Calculated properties

According to rev-vdW-DF2, substitutional hafnium on the indium site in cubic InRu (Pm-3m) (1 in 16) (remark: doubtful) has a density of states within about 0.4 eV of the Fermi level of 0.857 states/eV per atom.

According to MACE-MPA-0 (machine-learned potential), rocksalt manganese monoxide(001) surface (Fm-3m) (6.7 Å film) (remark: not the ground state) has a surface energy of 0.65 J/m².

According to DFT (r2SCAN), rhombohedral ZrVN2(10-10) surface (R-3m) (4.5 Å film) has a surface energy of 2.35 J/m².

At the DFT-PBE level, Zn substituting for Ga in AlGa2As3 (Imm2) (1 in 10) (remark: doubtful) shows a substitution energy of 0.76 eV.

According to DFT (LDA), cubic zinc sulphide(110) surface (5.7 Å film) has a calculated smallest direct gap of 2.419 eV. In the lab, bulk ZnS (sphalerite, F-43m) shows a band gap of 3.6 eV (at Γ).

According to DFT-PBEsol, monoclinic SnGeCSi9 (Cm) has a calculated band gap of 0.00 eV.

According to DFT-PBE, the (110) surface of zinc-blende GaP (F-43m) (5.8 Å film) has a mean distance to the nearest neighbour of 2.362 Å, a distance between the film's outermost nuclei of 4.310 Å and a shortest distance between two atoms of 2.345 Å.

According to DFT-PBEsol, monoclinic NaLaAg2Zn2(010) surface (Cm) (7.0 Å film) has a surface energy of 0.89 J/m².

According to DFT-PBEsol, monoclinic In2Ga3As5 (C2) has a mean distance from As to its 4 nearest neighbours of 2.525 Å.

According to hybrid DFT (HSE06), tetragonal Hg5Se4Te(100) surface (I-4m2) (6.6 Å film) has an ionization potential of 5.60 eV.

At the DFT (r2SCAN) level, a neutral N interstitial in HfZrTi2N4 (I-4m2) (32-atom cell) shows a largest shift of a host atom of 0.628 Å.

At the DFT-PBEsol level, substitutional nickel on the cobalt site in monoclinic H4CoO2Cl2 (C2/m) (1 in 4) shows a substitution energy of -0.07 eV.

According to SevenNet-l3i5 (machine-learned potential), orthorhombic RuIr3O8(010) surface (Cmmm) (9.5 Å film) has a surface energy of 1.38 J/m².

According to DFT (LDA), the (010) surface of WMo4 (Fmmm) (4.4 Å film) has a surface energy of 3.17 J/m².

According to DFT (r2SCAN), tetragonal Fe6CoPdNi2 (P4mm) has a formation energy of -0.07 eV per atom.

According to CHGNet 0.3.0 (machine-learned potential), orthorhombic SiGe (Pnma) has a volume of 22.1 Å³ per atom.

At the DFT-PBEsol level, the neutral oxygen interstitial in trigonal tellurium (P3121) (27-atom cell, from the pure elements) (remark: doubtful) shows a formation energy of -0.72 eV.

According to DFT-PBEsol, a (110)-oriented film of AlCu (about 14 Å thick, with Sn for the outermost Al) has a mean distance to the nearest neighbour of 2.550 Å, a height between the outermost atoms of 13.20 Å and a distance from a replaced site to the nearest atom of the rest of the film of 2.694 Å.

According to DFT (LDA), Ti3Co3SiGe2 (P-6) has a volume of 12.8 Å³ per atom.

At the DFT-PBEsol level, Al substituting for Si (12-fold site) in TiSi2 (C2/c) (1 in 20) shows a lattice constant a of 3.525 Å, a lattice constant b of 13.32 Å, a lattice constant c of 3.573 Å, a mean distance from the doped site to its 12 nearest neighbours of 2.746 Å and a change in volume per atom of 0.508 %.

According to DFT-PBEsol, GeSi3 (C2/m) has a lattice constant a of 12.88 Å, a lattice constant b of 3.889 Å and a lattice constant c of 6.733 Å.

At the DFT (LDA) level, monoclinic ZnCd4S4Se (Cm) (remark: doubtful: it includes the strain energy of another functional's geometry) shows an energy of mixing from Cd5S4Se and Zn5S4Se in the Imm2 structure of 9.658 meV/atom.

At the DFT (r2SCAN) level, monoclinic lithium metaborate(010) surface (4.4 Å film) (remark: doubtful: the cell's symmetry or starting geometry may have kept it from a lower structure) shows a mean distance to the nearest neighbour of 1.399 Å, a distance between the film's outermost nuclei of 3.054 Å and a shortest distance between two atoms of 1.242 Å.

At the DFT-PBE level, tetragonal LaAuAl3(100) surface (I4mm) (8.8 Å film) shows a calculated band gap of 0.00 eV. Measurements on bulk LaAuAl3 (I4mm) find a band gap of 0 eV (a metal, no gap).

According to Tersoff (force field), low quartz (silicon dioxide) has a volume of 13.7 Å³ per atom. Measurements on it find a volume of 12.62 Å³/atom (diffraction).

At the DFT-PBEsol level, substitutional copper on the platinum site in tetragonal diplatinum silicide (I4/mmm) (1 in 16) shows a substitution energy of 1.20 eV.

At the DFT (r2SCAN) level, monoclinic Ag10Cu2Sn3Sb (Pm) shows a density of states within about 0.4 eV of the Fermi level of 0.250 states/eV per atom.

At the SCAN level, a neutral vacancy on the germanium sublattice in tetragonal LaMn2Ge2 (I4/mmm) (25-atom cell, from the pure elements) (remark: doubtful: it includes the strain energy of another functional's geometry) shows a formation energy of 2.23 eV.

At the WC level, a neutral Ge vacancy (site 2 of 7) in Ge7Si5 (P3m1) (48-atom cell) (remark: doubtful: the moment doesn't fit the electron count, so bands are partly filled on this k-mesh) shows a net spin moment of the cell of 0.665 μB and a largest spin moment on one atom of 0.149 μB.

At the LDA (VWN) level, gamma-molybdenum monocarbide(11-20) surface (10.2 Å film) shows a density of states within about 0.2 eV of the Fermi level of 0.450 states/eV per atom.

According to DFT-PBE, monoclinic KLaPdO3(100) surface (C2/m) (19.6 Å film) has a calculated smallest direct gap of 0.655 eV.

At the DFT-PBEsol level, cubic Ag3Pt(111) surface (Pm-3m) (4.6 Å film) (remark: doubtful) shows a density of states within about 0.2 eV of the Fermi level of 0.433 states/eV per atom.